First-principles data

Within M05, GaSb-I is found to have a theoretical VBM–CBM gap of 1.48 eV. Experiment gives it a band gap of 0.72 eV (sphalerite). Within rev-vdW-DF2, Ta₂NbC₂Si in I4mm, tetragonal (in the Ta₂VC₂Si lattice) is found to have a theoretical VBM–CBM gap of 0.00 eV. ordered K₀.₂₅Na₀.₇₅CN in Pm, monoclinic was studied in HSE, where its theoretical VBM–CBM gap equals 7.19 eV. ordered Ga₀.₂Al₀.₈N in I-4, tetragonal was studied in r²SCAN, where its theoretical VBM–CBM gap equals 3.96 eV. PtS₂ in P6₃mc, hexagonal was studied in DFT-LDA, where its theoretical VBM–CBM gap equals 0.81 eV. Experiment gives PtS2 (P-3m1) a band gap of 0.7 eV (powder, quoted from Hulliger). YZn₃Sb₃ in P6₃/mmc, hexagonal was studied in HSE, where its theoretical VBM–CBM gap equals 0.36 eV. Within N12-SX, t-HfO₂ (under 7.5 GPa) is found to have a theoretical VBM–CBM gap of 6.61 eV. Measurements on HfO2 (phase not stated) find a band gap of 5.6 eV (approximate, gate dielectric). Zr6CN5 in P4/mmm was studied in HISS, where its theoretical VBM–CBM gap equals 0.00 eV. spinel CdAl₂O₄ (shear strain of +4.5% between the [110] and [001] directions) was studied in evGW0@r2SCAN, where its theoretical VBM–CBM gap equals 4.94 eV. Within r²SCAN, In3Ga2N5 in R3m is found to have a theoretical VBM–CBM gap of 0.28 eV. Within rev-vdW-DF2, Sn₃SSe₃Te₂ in P3m1, trigonal (in the Zr₃SSe₃Te₂ lattice) is found to have a theoretical VBM–CBM gap of 0.00 eV. Within rVV10, Na₂TeI₆ in P-31m, trigonal is found to have a theoretical VBM–CBM gap of 1.47 eV. Within PBEsol+D3(BJ), Cd5S4Te in I-4m2 is found to have a theoretical VBM–CBM gap of 0.52 eV. In experiments on CdS0.8Te0.2 (alloy, wurtzite, P63mc), the optical gap is 2.0 eV (film, direct allowed transition, optical transmission). Within CAM-B3LYP, Sn₃Ge₃S₃Te₂Se in Cm, monoclinic is found to have a theoretical VBM–CBM gap of 2.84 eV. Ga5P2As3 in I-4m2 was studied in HSE, where its theoretical VBM–CBM gap equals 1.88 eV. Experimentally, GaAs0.6P0.4 (alloy, F-43m) has a band gap of 1.91 eV (300 K). SrBiAsO₆ in P312, trigonal was studied in LAK, where its theoretical VBM–CBM gap equals 2.08 eV. ZrNbTa₂Ge₂ in P4mm, tetragonal was studied in HSE, where its theoretical VBM–CBM gap equals 0.00 eV. Within HSE, stannite-type Cu₂ZnGeS₄ is found to have a theoretical VBM–CBM gap of 1.70 eV. Measurements on Cu2ZnGeS4 (I-42m) find a band gap of 2.25 eV (stannite, 300 K, direct). Within HISS, Nb₂PtSi₂ in Immm, orthorhombic (in the Nb₂NiSi₂ lattice) is found to have a theoretical VBM–CBM gap of 0.00 eV. Within HSE, ZnSnAs₂ in P-4m2, tetragonal (in the ZnSnP₂ lattice) is found to have a theoretical VBM–CBM gap of 0.94 eV. When unstrained ZnSnAs2 (sphalerite) is measured, the band gap is 0.7 eV (298 K, approximate, high-temperature form). Within r2SCANh+SOC, Sr₂SnO₄ in Cmce, orthorhombic is found to have a theoretical VBM–CBM gap of 4.60 eV. As measured, it has an optical gap of 4.6 eV (roughly, at an unstated temperature, by optical absorption). Within HISS, CsCl-type RuSi in Pm-3m (+3.38% shear strain between [110] and [001]) is found to have a theoretical VBM–CBM gap of 0.00 eV. As measured, unstrained RuSi (P213) has a band gap of 0.26 eV (electrical transport). Within DFT-LDA, Ca2SbH in P4/nmm is found to have a theoretical VBM–CBM gap of 0.26 eV. SrMg₃Ag₂ in P6/mmm, hexagonal was studied in GGA-PBEsol, where its theoretical VBM–CBM gap equals 0.00 eV.